Computed values

vacancy-ordered double perovskite cesium tin(IV) chloride(110) surface [Fm-3m], film 7.3 angstroms in thickness | HSE06@PBE | ionization potential 8.2 eV
cubic AlGaMo6 [Pm-3], Al_Ga (q = 0), simulation box of 32 atoms | DFT (PBE) | density of states within about 0.4 eV of the Fermi level 0.435 states/eV per atom
W2Mo2S7Se [P3m1], V substituting for Mo (next to 3 S and 3 Se), 16.7% V | vdW-DF-C09 (remark: doubtful) | net spin moment of the cell 0.204 μB | largest spin moment on one atom 0.097 μB
4H-silicon carbide(10-10) surface [P63mc], H-capped slab of thickness 8.0 Å | PET-OMAD-S+D3(BJ) (machine-learned potential) | surface energy relative to the bulk and H2 molecules 0.340 J/m²
trigonal GaInNAs(11-20) surface [P3m1], film 3.7 angstroms in thickness | DFT (PBEsol) | surface energy 0.5 J/m²
NbPt2 [Immm] | DFT (r2SCAN) (remark: doubtful: it includes the strain energy of another functional's geometry) | formation energy -0.8 eV per atom
beta-indium monoselenide [P63/mmc], two-dimensional (2D) nanosheet, 2-layer-thick film | PBE+D4 | ionization potential 5.8 eV
Ni4MgMnSn2 [P4/mmm] | DFT (PBE) | net magnetic moment 0.5 μB per atom
3R-niobium disulphide, two-dimensional (2D) nanosheet, 2-layer-thick film | rev-vdW-DF2 | density of states within about 0.2 eV of the Fermi level 0.856 states/eV per atom
B1 cadmium telluride | DFT (PBE) | volume 29 Å³ per atom [experiment: CdTe (F-43m): volume = 34.01 Å³/atom (diffraction)]
MgZn2-type Ru2Zr(10-10) surface, film 4.4 angstroms in thickness | DFT (PBE) (remark: doubtful: it includes the strain energy of another functional's geometry) | surface energy 2.5 J/m²
wurtzite InP [P63mc], (11-20) surface, 4.2 Å film | vdW-DF-cx | electron affinity 3.5 eV [experiment: InP (F-43m): electron affinity = 4.35 eV]